Simulation summary

Task: estimate the DFT-LDA result for VWSe2Te2 (P3m1) (remark: doubtful: it includes the strain energy of another functional's geometry).
Answer: ΔH_f -0.38 eV per atom

Q: What does HSE06 hybrid DFT give for Sn5Si2C (P3m1)?
A: The calculated E_g is 0.00 eV.

Q: What does WC give for CaCu4In (F-43m)?
A: The V/N is 15.2 Å³/atom.

Task: estimate the HSE06 hybrid DFT result for SrLa2S2F4 (I4/mmm) (+0.5% biaxial strain in the (001) plane).
Answer: V/N 18.2 Å³/atom

Task: estimate the DFT (PBEsol) result for NbGa (Cmcm) (-1.5% equibiaxial strain in (010), other strain components zero).
Answer: wavenumber of the lowest-lying optical phonon at the Brillouin zone centre (negative if imaginary) 96.83 1/cm

Q: What does HSE06+D3(BJ) give for BiPTe (C2/m) (at 1 GPa) (remark: doubtful)?
A: The near-Fermi-level density of states (DOS, window half-width ≈ 0.2 eV) is 0.359 states/eV per atom.

Task: estimate the vdW-DF3-opt1 result for CdZn3S2Se2 (Amm2).
Answer: ΔH_f -0.71 eV per atom

Q: What does GW (G0W0@HSE06) give for Sc2S2Te (Immm) (+1.5% equibiaxial strain in (100))?
A: The calculated E_g is 2.07 eV.

Task: estimate the DFT (PBEsol) result for Y3Cu2Al (P4/mmm).
Answer: V/N 21.0 Å³/atom

Task: estimate the DFT-LDA result for AgAl5 (C2/m).
Answer: near-Fermi-level density of states (DOS, window half-width ≈ 0.2 eV) 0.385 states/eV per atom

Task: estimate the HSE06 hybrid DFT result for Mg2La3Ga (Cmmm).
Answer: calculated E_g 0.00 eV

Task: estimate the DFT (PBEsol) result for In3Al2Sb5 (I-4m2).
Answer: ΔH_f -0.08 eV per atom

Task: estimate the DFT (PBEsol) result for TiPtGa (P63/mmc).
Answer: near-Fermi-level density of states (DOS, window half-width ≈ 0.2 eV) 0.592 states/eV per atom

Q: What does PET-OMat-S+D3(BJ) (machine-learned potential) give for BiSeBr (R3m)?
A: The ΔH_f is -0.68 eV per atom.

Q: What does DFT (PBEsol) give for α-Si3N4 (P31c) (+1.5% equibiaxial strain in (11-20))?
A: The wavenumber of the lowest-lying optical phonon at the Brillouin zone centre (negative if imaginary) is 194.5 1/cm, the average ε_∞ is 4.364 and the long-wavelength index of refraction (isotropic average) is 2.089.
When unstrained Si3N4 (phase not stated) is measured, the electronic permittivity is 4. When unstrained Si3N4 (α, P31c) is measured, the refractive index is 2.1 (single crystal).

Task: estimate the PET-MAD-S 1.6 (machine-learned potential) result for Nb2TaC3 (Immm).
Answer: ΔH_f -0.71 eV per atom

Q: What does HSE06 hybrid DFT give for Ta2NbTi3C3 (P3m1)?
A: The calculated E_g is 0.00 eV.

Q: What does WC give for ScPdCoGa (F-43m) (remark: not the ground state)?
A: The magnetic moment per atom is 0.15 μB per atom.

Q: What does Stillinger-Weber (force field) give for Zn6S5Te (P3m1)?
A: The bulk modulus K is 105 GPa.

Q: What does HSE06 hybrid DFT give for Ni2AuGa (Fm-3m)?
A: The wavenumber of the lowest-lying optical phonon at the Brillouin zone centre (negative if imaginary) is 144.4 1/cm.

Task: estimate the DFT (PBEsol) result for LaAlTa2O8 (Imm2).
Answer: ΔH_f -3.01 eV per atom

Task: estimate the HSE06 hybrid DFT result for CdAl2S4 (I4/m).
Answer: V/N 23.5 Å³/atom
When CdAl2S4 (I-4) is measured, the volume is 22.82 Å³/atom (diffraction).

Task: estimate the r2SCAN meta-GGA result for YCo4Ga (F-43m) (-3% uniaxial strain along [001]) (remark: without LO-TO splitting).
Answer: ω_max(Γ) 292 1/cm

Task: estimate the HSE06 hybrid DFT result for KMg4As3 (P4/mmm).
Answer: calculated E_g 1.55 eV